Simulation summary

## PVSe$_4$ [P$\bar{6}$m2]
MACE-MPA-0 (machine-learned potential) results
remark: doubtful: it includes the strain energy of another functional's geometry
ΔH$_f$: -0.17 eV per atom

## ordered In$_{0.125}$Al$_{0.875}$N [P3m1]
DFT-PBE results
remark: doubtful: it includes the strain energy of another functional's geometry
ΔH$_f$: -1.11 eV per atom

## Sb$_2$V$_2$P$_3$Cl$_3$ [Pmm2]
DFT-PBEsol results
ΔH$_f$: -0.22 eV per atom

## TaRuBa$_2$O$_6$ [P4/mmm]
DFT-PBEsol results
ΔH$_f$: -2.54 eV per atom

## Nb$_2$O$_5$ [P2/m]
DFT-PBEsol results
ΔH$_f$: -2.71 eV per atom
experiment: formation enthalpy -454 kcal/mol (high-temperature form, 298 K)

## HgP$_2$ [P2$_1$/c]
PBE+D3 results
remark: doubtful: it includes the strain energy of another functional's geometry
ΔH$_f$: -0.07 eV per atom

## ScBN2 [P3m1]
MACE-MPA-0 (machine-learned potential) results
ΔH$_f$: -0.81 eV per atom

## RbInCu2O4 [Amm2]
revTPSS results
remark: doubtful: it includes the strain energy of another functional's geometry
ΔH$_f$: -0.66 eV per atom

## GeZnTe2 [R-3m]
WC results
remark: doubtful: it includes the strain energy of another functional's geometry
ΔH$_f$: -0.12 eV per atom

## ZrPbCl$_6$ [Pmma]
DFT-r2SCAN results
remark: doubtful: it includes the strain energy of another functional's geometry
ΔH$_f$: -1.50 eV per atom

## Y$_2$SiO$_5$ [Cmcm]
MACE-MPA-0 (machine-learned potential) results
ΔH$_f$: -3.21 eV per atom
experiment: Y2SiO5 (C2/c): formation enthalpy -2868 kJ/mol (high-temperature drop solution calorimetry)

## cubic TiPbO$_3$, started as Pmmm
DFT-PBE results
ΔH$_f$: -2.31 eV per atom
experiment: TiPbO3 (macedonite, P4mm): formation enthalpy -1198.7 kJ/mol (298.15 K)

## PdW [P4/mmm]
PW91 results
remark: doubtful: it includes the strain energy of another functional's geometry
ΔH$_f$: 0.10 eV per atom

## WSiC$_2$ [P3m1]
DFT-PBEsol results
ΔH$_f$: 0.18 eV per atom

## NbTaAsP [Cm]
SevenNet-l3i5 (machine-learned potential) results
ΔH$_f$: -0.79 eV per atom

## InGa$_2$PBi$_2$ [P3m1]
DFT-PBEsol results
ΔH$_f$: 0.05 eV per atom

## Al$_4$CdMgO$_8$ [F$\bar{4}$3m]
SevenNet-0 (machine-learned potential) results
ΔH$_f$: -2.72 eV per atom

## GaIn$_2$N$_2$Sb [P3m1]
PET-MAD-S 1.6 (machine-learned potential) results
ΔH$_f$: -0.12 eV per atom

## Sn2CGe [R3m]
WC results
remark: doubtful: it includes the strain energy of another functional's geometry
ΔH$_f$: 0.67 eV per atom

## MgCdZn2O4 [Pm]
DFT (LDA) results
ΔH$_f$: -1.89 eV per atom

## SnTiZr$_2$S$_8$ [C2/m]
PET-MAD-S 1.6 (machine-learned potential) results
ΔH$_f$: -1.39 eV per atom

## AuK$_5$PAs [P6$_3$mc]
PET-MAD-S 1.6+D3(BJ) (machine-learned potential) results
ΔH$_f$: -0.56 eV per atom

## PbCaCl$_4$ [P4/nmm]
revTPSS results
remark: doubtful: it includes the strain energy of another functional's geometry
ΔH$_f$: -1.59 eV per atom

## GaIn$_2$Sb$_3$ [I$\bar{4}$m2]
DFT-PBEsol results
ΔH$_f$: -0.07 eV per atom